DFT results

r²SCAN run on rhombohedral Al2Ti5C2N [R-3m], (01-15)-oriented surface finished: specific surface energy = 2.19 J/m2
r²SCAN run on monoclinic CoSc2Si2 [C2/m], (20-1)-oriented surface finished: specific surface energy = 1.33 J/m2
r²SCAN run on Zr5Ir3 [P63/mcm], (10-10) surface finished: specific surface energy = 1.92 J/m2
r2SCAN+rVV10 run on monoclinic P4O3S6 [P2_1/m], (22-1)-oriented surface finished: specific surface energy = 0.15 J/m2
r2SCAN+U run on orthorhombic VGdO3 finished: enthalpy of formation = -3.23 eV/atom
DD-RSH-CAM, as a correction to r2SCAN+rVV10 run on orthorhombic NaLaC2O6 [Pmc2_1], (010)-oriented surface (remark: a learned potential puts a cut that couldn't be used 0.09 J/m² lower) finished: ionization energy (IE) calculated with the DD-RSH-CAM hybrid functional = 8.60 eV, E_vac − E_CBM (DD-RSH-CAM) = -0.65 eV
r2SCAN+U run on tetragonal MoAl2O6 [P4_2/mnm] finished: elongation of the Wulff shape = 1.74, equilibrium crystal shape (ECS) flatness = 1, fraction of the Wulff shape covered by the predominant {hkl} family = 45 %, Wulff-shape surface energy Σγ_hkl A_hkl/ΣA_hkl = 1.03 J/m2, ΔE_f (5 nm particle) = -2.614 eV/atom, sphericity of the equilibrium crystal shape = 0.89
r2SCAN+rVV10 run on rhombohedral PbTlRh3Se2 [R-3m], (01-15)-oriented surface finished: electron work function = 4.52 eV
r2SCAN+U run on MgTi11O20 [Cm] finished: D_calc = 3.84 g/cm^3, energy above the convex hull of competing phases = -2 meV/atom
r²SCAN run on tetragonal GaTcTi [I4mm] finished: enthalpy of formation = -0.58 eV/atom
r²SCAN run on tetragonal TaGdO4 [I4_1/a], (001)-oriented surface finished: χ (semilocal DFT) = 2.87 eV, ionization potential (semilocal DFT) = 7.76 eV
r²SCAN run on cubic Bi7Ni8WY8 [F-43m] finished: enthalpy of formation = -0.57 eV/atom
r2SCAN+rVV10 run on Tl2ZnSnS4 [I-42m] finished: G-modulus = 17 GPa, E = 45 GPa
r2SCAN+rVV10 run on ZrGe [Pnma], (211) surface finished: electron work function = 3.84 eV
r²SCAN run on NaCa7Ta32O88 [P312] finished: D_calc = 7.55 g/cm^3, energy above the convex hull of competing phases = 11 meV/atom, cohesive energy = 7.24 eV/atom, Fermi-level density of states = 0.18 per eV per atom
r²SCAN run on Sc3RhC4 [C2/m] finished: total magnetic moment per atom = 0.00 μB/atom
RPBE run on orthorhombic Cu2PdSe [Cmcm], (111)-oriented surface finished: specific surface energy = 0.06 J/m2
BEEF-vdW, on RPBE's structures run on rhombohedral Al2CoFe4 [R-3m], (11-20)-oriented surface finished: H adsorption energy (BEEF-vdW) = -0.53 eV, S adsorption energy (BEEF-vdW) = -2.28 eV, difference in adsorption energies ΔE_ads(H) − ΔE_ads(S) at the BEEF-vdW level = 1.75 eV
r²SCAN run on tetragonal Ga2Cu3Pd4 [I4/mmm] finished: average volume per atom = 13.5 Å³/atom
r²SCAN run on rock-salt ScN [Fm-3m] finished: average volume per atom = 11.4 Å³/atom; vs observed: volume = 10.94 Å³/atom (diffraction)
r²SCAN run on trigonal Ti6O2N [P-31m] finished: average volume per atom = 12.1 Å³/atom
r²SCAN run on GdZrNi2As2 [P-3m1] finished: average volume per atom = 17.3 Å³/atom
derived from HSE06, and from the study of doping limits (r2SCAN, against HSE06's band edges) run on orthorhombic VBa2N3 [Cmce] finished: energy difference between the n-type and p-type doping limits = 2.64 eV
r2SCAN+U run on triclinic Ni4Li2Si4O13 [P-1] finished: compression modulus = 132 GPa